DFT results

## tetragonal Rb2SnH5F in I4mm
PBEsol results
volume: 17 Å³/atom

## monoclinic C5FeO5 in C2/c, +2.4% equibiaxial strain in (100)
r²SCAN+D3(BJ) results
computed band gap: 3.9 eV

## cubic LuF3 in Pm-3m, uniaxial strain ε = -1.2% along [001]
PBEsol results
static dielectric constant: 7
measured: unstrained LuF3 (Pnma): static permittivity 16.11 (along c, 295 K, polarized infrared reflectance)

## tetragonal Mo4Ru3Co in I4/mmm
PBEsol+DMFT results
largest lasting moment of a d shell in the paramagnet: 0.299 μB
largest instantaneous moment of a d shell: 1.765 μB
mass enhancement of the quasiparticles: 1.239

## orthorhombic Fe3PtPdNi7 in Pmm2
r2SCAN results
volume: 12 Å³/atom

## CaIrO3-type Fe2O3, -1.6% equibiaxial strain in (001)
PBEsol results
computed band gap: 0.0 eV
measured: unstrained Fe2O3 (R-3c): band gap 2.1 eV (300 K)

## orthorhombic SrHfSe3 in Amm2
PET-MAD-S 1.6 (machine-learned potential) results
lowest optical phonon at the zone centre (negative if imaginary): -41.87 cm⁻¹

## tetragonal ordered RuIn0.2Al0.8 in P4/mmm
PBEsol results
lowest optical phonon at the zone centre (negative if imaginary): 78.49 cm⁻¹

## Cd3ZnHg2O6 in C2/c
PBEsol results
remark: doubtful
hole mass (harmonic mean over directions): 0.994 m_e

## tetragonal ordered MgSn0.5Si0.5As2 in I-4, +1% equibiaxial strain in (100)
LDA results
volume: 25 Å³/atom

## tetragonal Mg2AuInS4 in I-42m, +3% equibiaxial strain in (001)
r2SCAN results
computed smallest direct gap: 1.581 eV

## Kr in P63/mmc, at 8 GPa
LDA results
volume: 26 Å³/atom